First-principles data

N12 gives rhombohedral LuAuO2 (space group R-3m, no. 166) a static dielectric constant κ of 11.1.
r2SCAN+D3(BJ) predicts that triclinic Mg2SiGePSb3 (space group P1, no. 1) (remark: doubtful) has an average high-frequency dielectric constant of 11.33 and a direction-averaged n(0) of 3.366.
DFT-LDA gives trigonal SnSi3 (space group P3m1, no. 156) (same cell size and shape as GeSi3) a mean density of states in a window of roughly ±0.4 eV centred on E_F of 0.124 states/eV per atom.
PET-MAD-S 1.6 (machine-learned potential) predicts that orthorhombic SnZn3SSe3 (space group Pmm2, no. 25) has a lowest optical-branch frequency at the BZ center (negative for an imaginary mode) of -61.00 1/cm.
r2SCAN meta-GGA gives triclinic MgCd2Hg2O5 (space group P1, no. 1) a calculated density of 7.686 g/cm3, a ⟨d_NN⟩ of 2.091 Å, a unit-cell edge length a of 5.054 Å, a b lattice parameter of 6.123 Å, a lattice parameter c of 6.128 Å and a Cd–neighbour distance averaged over the 4 closest atoms of 2.194 Å.
DFT (PBEsol) predicts that orthorhombic InS (indium monosulfide) (space group Pnnm, no. 58) ((001)-plane biaxial strain: +1%) (remark: without LO-TO splitting) has a highest optical phonon frequency at Γ of 314 1/cm. As measured, unstrained InS (Pnnm) has a highest zone-centre phonon of 317.6 cm⁻¹ (single crystal, 300 K, Raman scattering).
GFN1-xTB (tight binding) gives TiMoS4 (space group R3m) (-0.8% uniaxial strain along [1-100]) (remark: doubtful: it relaxed to a cell whose proportions differ from the given one's by over 8%) a cell volume per atom of 17.4 Å³ per atom.
HSE06 hybrid DFT predicts that BiAsO4 (space group I41/a) has a calculated band-gap energy of 4.17 eV.
HSE06 hybrid DFT predicts that orthorhombic TaPt (space group Pmma, no. 51) (under uniaxial strain of +1% in the [001] direction) has a cell volume per atom of 16.2 Å³ per atom.
HSE06 hybrid DFT predicts that monoclinic Au2TeS3 (space group Cc, no. 9) has a calculated band-gap energy of 1.48 eV.
DFT (PBEsol) predicts that monoclinic Ag2In2SeSTe2 (space group C2, no. 5) has a speed of sound (shear waves, polycrystal) of 1.555 km/s and a Debye characteristic temperature from elastic data of 169.7 K.
DFT (PBEsol) gives Co4HfNbSi4 (space group Cmmm) (on the lattice of Co4HfZrSi4) a calculated band-gap energy of 0.00 eV.
DFT (PBEsol) predicts that orthorhombic VMo5 (space group Cmmm, no. 65) (remark: without LO-TO splitting) has a highest optical phonon frequency at Γ of 288 1/cm.
DFT (PBEsol) gives cubic LiHfPtGa (space group F-43m, no. 216) a cell volume per atom of 15.2 Å³ per atom.
r2SCAN meta-GGA gives monoclinic Ge3Pb3C2 (space group Cm, no. 8) (remark: without LO-TO splitting) a highest optical phonon frequency at Γ of 625 1/cm.
r2SCAN meta-GGA gives rhombohedral LuInB2O6 (space group R-3, no. 148) (same cell size and shape as LuGaB2O6) a ⟨d_NN⟩ of 1.511 Å and an average distance from the In site to its 6 nearest neighbors of 2.097 Å.
r2SCAN meta-GGA gives hexagonal CsAcSe2 (space group P6_3/mmc, no. 194) ((11-20)-plane biaxial strain: -0.8%) an E_strained − E_unstrained of 0.898 meV/atom and a half-trace of the in-plane stress tensor (compression negative) of -0.466 GPa.
DFT (PBEsol) predicts that monoclinic YSc2In3Te6 (space group C2/m, no. 12) has a cell volume per atom of 30.1 Å³ per atom.
PET-OMat-S (machine-learned potential) predicts that CaCu5-type SrPt5 has a lowest optical-branch frequency at the BZ center (negative for an imaginary mode) of 64.44 1/cm.
DFT (PBEsol) gives Rh3Ni (space group P-6m2) (remark: not the ground state; doubtful) a K_0 of 275 GPa.
r2SCAN meta-GGA gives cubic Ta3Ru (space group Fm-3m, no. 225) a formation energy of -0.23 eV atom⁻¹.
PET-OMat-S (machine-learned potential) gives rhombohedral Pb3CdSnS5 (space group R3m, no. 160) (under uniaxial strain of +1% in the [0001] direction) (remark: without LO-TO splitting) a highest optical phonon frequency at Γ of 241 1/cm.
DFT (PBEsol) gives monoclinic In2CuAg (space group Pm, no. 6) (remark: doubtful: the k-mesh, or the interpolation on it, may be too coarse) a unit-cell edge length a of 3.099 Å, a b lattice parameter of 3.155 Å and a lattice parameter c of 7.908 Å.
r2SCAN meta-GGA predicts that tetragonal V2RuNiSn2 (space group I-42d, no. 122) has a formation energy of -0.14 eV atom⁻¹.